AgCo (space group P-6m2) was studied in PBEsol, where its volume per atom equals 13.8 Å³ per atom. TaSbO5 (space group Pm, No. 6) was studied in PBEsol, where its computed direct band gap equals 1.972 eV. the calcium iron niobium oxide Ca2FeNbO6 (space group P4/mmm, No. 123) was studied in PBEsol, where its density of states N(E) averaged over approximately E_F ± 0.2 eV equals 0.292 states/eV per atom, its degree of spin polarisation around E_F equals -56.10 % and its maximum local spin moment equals 2.290 μB. Within HSE06@PBE, Ga4PAs3 (space group Amm2, No. 38) (+2.4% uniaxial strain along [100]) is found to have a computed E_gap of 0.98 eV. In experiments on Ga4PAs3 (alloy, F-43m), the band gap is 1.72 eV (film, photoluminescence). Within BLYP, copper monosulfide (CuS) (space group P42/mmc, No. 131) is found to have a computed E_gap of 0.00 eV. the scandium lead niobium oxide ScPb2NbO6 (space group Amm2, No. 38) (-0.5% biaxial strain in the (001) plane) was studied in BLYP, where its orientationally averaged effective hole mass (harmonic average) equals 0.627 mₑ. CsLuS2O8 (space group C2/m, No. 12) (+1.5% biaxial strain in the (100) plane, other dimensions held) was studied in PBE+D3(BJ), where its average electron effective mass equals 0.57 mₑ. Within GFN1-xTB (tight binding), Al7Ga2P3As6 (space group Cm, No. 8) (-3% uniaxial strain along [100]) is found to have a volume per atom of 21.6 Å³ per atom. zincblende beryllium sulfide (space group F-43m, No. 216) (-1% uniaxial strain along [001]) was studied in r2SCAN, where its lowest zone-centre optic mode frequency (negative when imaginary) equals 567.1 cm⁻¹, its average high-frequency dielectric constant equals 4.947, its directionally averaged long-wavelength refractive index equals 2.224 and its optical birefringence (extraordinary minus ordinary) equals -0.008. Within PBEsol+SOC, intermetallic SrCa (space group P4/mmm, No. 123) is found to have a computed E_gap of 0.00 eV. Within r2SCAN, Heusler MnNi2Ge (space group Fm-3m) is found to have a B_0 of 174 GPa. Within LDA, the titanium tin sulfide TiSnS4 (space group Imma, No. 74) (-1% uniaxial strain along [001]) is found to have a volume per atom of 20.3 Å³ per atom.